{"compound": "BaSrTiSnO6", "space_group": "#47", "system": "at 7.5 GPa", "method": "DFT-PBE", "frequency of the lowest Γ-point optical mode (negative values denote imaginary frequencies) [cm^-1]": -194.8}
{"compound": "BaCO3", "space_group": "#12", "method": "DFT-PBEsol", "ΔEf [eV/atom]": -2.32, "experiment": "BaCO3 (witherite, Pnma): formation enthalpy -1216.3 kJ/mol (298 K)"}
{"compound": "NbMo3Se8", "space_group": "#44", "method": "PBE+D3(BJ)", "calculated E_gap [eV]": 0.00}
{"compound": "TaCoCu", "space_group": "#63", "system": "+4.5% shear strain between [001] and [010]", "method": "DFT-PBE", "electronic density of states near the Fermi level (within about 0.4 eV) [states/eV per atom]": 1.163, "spin polarisation of the electronic states near the Fermi level [%]": -1.99, "maximum spin magnetic moment on a single atom [μB]": 0.918}
{"compound": "SrCaSn2O6", "space_group": "#123", "system": "on the lattice of SrCaTi2O6", "method": "DFT-HSE06", "calculated smallest valence-to-conduction band gap at the same k-point [eV]": 4.857}
{"compound": "AlB2-type HfB2", "system": "-0.8% uniaxial strain along [0001]", "method": "DFT-r2SCAN", "⟨ε⊥⟩ [%]": 0.146}
{"compound": "YLuCl6", "space_group": "C2", "system": "+1% uniaxial strain along [100], other dimensions held", "method": "PBE0", "calculated E_gap [eV]": 6.84}
{"compound": "delafossite AgGaO2", "space_group": "#166", "method": "LDA (VWN)", "calculated E_gap [eV]": 0.62, "experiment": "band gap 2.5 eV (3-layer polytype, powder, diffuse reflectance)"}
{"compound": "HfWTi2O8", "space_group": "Pm", "system": "-3% uniaxial strain along [100]", "method": "DFT-r2SCAN", "volume [A^3/atom]": 11.1}
{"compound": "In3Cu5O4", "space_group": "#5", "method": "SevenNet-l3i5 (machine-learned potential)", "frequency of the lowest Γ-point optical mode (negative values denote imaginary frequencies) [cm^-1]": -42.77}
{"compound": "Pt3Fe", "space_group": "P4/mmm", "method": "DFT-PBEsol", "calculated E_gap [eV]": 0.00}
{"compound": "wurtzite CdTe", "space_group": "P63mc", "method": "PET-OMAD-S (machine-learned potential)", "volume [A^3/atom]": 34.3, "experiment": "CdTe (F-43m): volume 34.01 Å³/atom (diffraction)"}
{"compound": "K4Na2Mn2O7", "space_group": "#14", "method": "PBE+U", "maximum spin magnetic moment on a single atom [μB]": 2.870}
{"compound": "CuBiTe2", "space_group": "#160", "system": "at 3 GPa", "method": "PET-MAD-S 1.6 (machine-learned potential)", "remark": "doubtful: it relaxed to a cell whose proportions differ from the given one's by over 8%", "volume [A^3/atom]": 30.8}
{"compound": "Cu2FeSnSe4", "space_group": "I-42m", "method": "DFT-r2SCAN", "remark": "not the ground state", "magnetization M [μB/atom]": 0.48}
{"compound": "Ni5AuZn6", "space_group": "#47", "method": "AM05", "remark": "doubtful: it includes the strain energy of another functional's geometry", "ΔEf [eV/atom]": -0.26}
{"compound": "Mg4Te3S", "space_group": "Cm", "method": "PET-OMat-S+D3(BJ) (machine-learned potential)", "remark": "without LO-TO splitting", "highest Γ-point phonon frequency [cm^-1]": 316}
{"compound": "YCd4SbO4", "space_group": "#123", "system": "at 2.5 GPa", "method": "PET-OMAD-S (machine-learned potential)", "frequency of the lowest Γ-point optical mode (negative values denote imaginary frequencies) [cm^-1]": 42.71}
{"compound": "GeSiCSn", "space_group": "#25", "system": "at 4 GPa", "method": "PET-MAD-S 1.6 (machine-learned potential)", "volume [A^3/atom]": 17.4}
{"compound": "CoNiSi4", "space_group": "P4/mmm", "system": "+1% biaxial strain in the (001) plane", "method": "PET-MAD-S 1.6 (machine-learned potential)", "volume [A^3/atom]": 12.8}
{"compound": "Pb6PAs3", "space_group": "#166", "system": "+0.5% biaxial strain in the (0001) plane", "method": "DFT-PBE", "calculated E_gap [eV]": 0.00}
{"compound": "TiInN2", "space_group": "#12", "system": "+1% uniaxial strain along [010], other dimensions held", "method": "DFT-PBE", "mean nearest-neighbour distance [Å]": 2.158, "shortest In–neighbor distance in the first coordination shell [Å]": 2.228, "maximum first-shell bond length around indium [Å]": 2.399}
{"compound": "CaPb3S2Se2", "space_group": "#166", "method": "DFT-PBEsol", "volume [A^3/atom]": 26.3}
{"compound": "Ta2VC3", "space_group": "Immm", "method": "DFT-r2SCAN", "electronic density of states near the Fermi level (within about 0.2 eV) [states/eV per atom]": 0.420}
{"compound": "Nb2Mo2CO3", "space_group": "#156", "system": "on the lattice of Nb2Mo2CN3", "method": "SCAN", "electronic density of states near the Fermi level (within about 0.2 eV) [states/eV per atom]": 0.522}
{"compound": "TiMo2NiSi4", "space_group": "#6", "method": "SevenNet-0 (machine-learned potential)", "remark": "doubtful: it relaxed to a cell whose proportions differ from the given one's by over 8%", "frequency of the lowest Γ-point optical mode (negative values denote imaginary frequencies) [cm^-1]": 92.70}
{"compound": "Cs2AgInCl6 double perovskite", "method": "SevenNet-0+D3(BJ) (machine-learned potential)", "volume [A^3/atom]": 29.2, "experiment": "volume 28.68 Å³/atom (213 K, diffraction)"}
{"compound": "CoTiNi2Ge4", "space_group": "Pm", "method": "DFT-PBE", "volume [A^3/atom]": 14.8}
{"compound": "Bi4Sb2Se9", "system": "nanosheet", "method": "DFT-HSE06", "CBM depth below vacuum [eV]": 4.84}
{"compound": "In2GaSe3", "system": "sheet, +0.5% uniaxial strain along a shortest lattice vector", "method": "MACE-MPA-0 (machine-learned potential)", "elastic strain energy [meV atom⁻¹]": 0.137, "uniaxial stress (tension positive) [N/m]": 0.253}
{"compound": "MgZnAl4O8", "space_group": "F-43m", "system": "+1.5% biaxial strain in the (111) plane, other dimensions held", "method": "rigid-ion Morse (force field)", "elastic strain energy [meV atom⁻¹]": 6.584, "mean in-plane normal stress in the tension-positive convention [GPa]": 7.262}
{"compound": "Lu3AlO6", "space_group": "#6", "method": "LAK", "electron effective mass m* [m0]": 0.38}